DFT results

KLiMgTe$_2$ [I$\bar{4}$m2, #119] was studied in HSE06, where its calculated direct gap E$_g$,dir equals 3.188 eV and its hole effective mass m$_h$* harmonically averaged over directions equals 0.682 m_0.
Within HSE06, Cu2ZnSiS4 [Pmn21] (at 5 GPa) is found to have a calculated direct gap E$_g$,dir of 2.936 eV. In the lab, Cu2ZnSiS4 (wurtz-stannite, Pmn21) at ambient pressure shows a smallest direct gap of 3.39 eV (single crystal, E perpendicular to c, extrapolated to 0 K, piezoreflectance).
Within mBJ, HfPbSi$_2$O$_8$ [I$\bar{4}$m2, #119] is found to have a calculated direct gap E$_g$,dir of 2.739 eV.
Within MGGAC, Ag$_4$I$_3$Br [I$\bar{4}$2m, #121] is found to have a calculated direct gap E$_g$,dir of 2.271 eV.
SnGeSe4 [C2] (-3% uniaxial strain along [100]) was studied in r2SCANh, where its calculated direct gap E$_g$,dir equals 2.415 eV, its E(ε) − E(0) equals 1.186 meV/atom and its tension-positive uniaxial stress equals -0.430 GPa.
Within ωB97X, CaZrN$_2$ [R$\bar{3}$m, #166] is found to have a calculated direct gap E$_g$,dir of 6.784 eV.
hawleyite (CdS) (-1% axial strain in the [001] direction) was studied in HSE06, where its calculated direct gap E$_g$,dir equals 1.881 eV. In the lab, unstrained CdS (sphalerite, F-43m) shows a band gap of 2.42 eV (298 K).
MgCd2HgTe4 [Pm] was studied in HISS, where its calculated direct gap E$_g$,dir equals 1.579 eV.
Mg$_3$ZnO$_4$ [P$\bar{6}$m2, #187] (+3% axial strain in the [11$\bar{2}$0] direction) was studied in vdW-DF-cx, where its calculated direct gap E$_g$,dir equals 2.660 eV.
ScGaAlN$_3$ [I4mm, #107] (2.5 GPa) was studied in DD-PBE0, where its calculated direct gap E$_g$,dir equals 1.536 eV.
Within DD-RSH-CAM, KLiPdCl$_6$ [P312, #149] ((11$\bar{2}$0)-plane biaxial strain: -2.4%, cell clamped out of plane) is found to have a calculated direct gap E$_g$,dir of 4.210 eV.
SrCdF$_4$ [I4$_1$/a, #88] (lattice fixed to that of SrZnF$_4$) was studied in HSE06, where its calculated direct gap E$_g$,dir equals 6.549 eV.
CsHO [Cmc2$_1$, #36] was studied in PBEsol+SOC, where its calculated direct gap E$_g$,dir equals 3.933 eV.
Mg$_2$AlGa$_3$O$_8$ [R$\bar{3}$m, #166] (shear strain of +4.5% between the [11$\bar{2}$0] and [1$\bar{1}$00] directions) was studied in HSE06, where its calculated direct gap E$_g$,dir equals 5.336 eV, its E(ε) − E(0) equals 6.615 meV/atom and its shear component of the stress tensor equals 4.652 GPa.
Within HSE06, zinc-blende InSb [F-43m] is found to have a calculated direct gap E$_g$,dir of 0.301 eV. Experiment gives it a band gap of 0.18 eV (sphalerite, at Γ).
Within r2SCAN+rVV10, ε-InSe (+0.5% axial strain in the [11$\bar{2}$0] direction) is found to have a calculated direct gap E$_g$,dir of 0.765 eV. Measurements on unstrained InSe (P-6m2) find a band gap of 1.31 eV (4 K, near-band-edge photoluminescence peak).
Within HSE06, LiInC [F$\bar{4}$3m, #216] is found to have a calculated direct gap E$_g$,dir of 0.824 eV.
Within HISS+SOC, Pb$_5$Se$_4$Te [C2/m, #12] is found to have a calculated direct gap E$_g$,dir of 0.315 eV.
Within GW (G₀W₀@HSE06), MgCdS2 [R3m] is found to have a calculated direct gap E$_g$,dir of 3.548 eV.
SrCaPb2O6 [Pmc21] was studied in HISS, where its calculated direct gap E$_g$,dir equals 1.925 eV.
Li$_2$O [Fm$\bar{3}$m, #225] was studied in GW (G₀W₀@PBE), where its calculated direct gap E$_g$,dir equals 7.848 eV.
Al$_2$S$_2$Se [Imm2, #44] was studied in r²SCAN, where its calculated direct gap E$_g$,dir equals 1.647 eV.
Within GGA-PBEsol, InAlSb$_2$ [R3m, #160] is found to have a calculated direct gap E$_g$,dir of 0.333 eV.
Within r²SCAN, RbKMgO2 [I4mm] is found to have a calculated direct gap E$_g$,dir of 1.349 eV.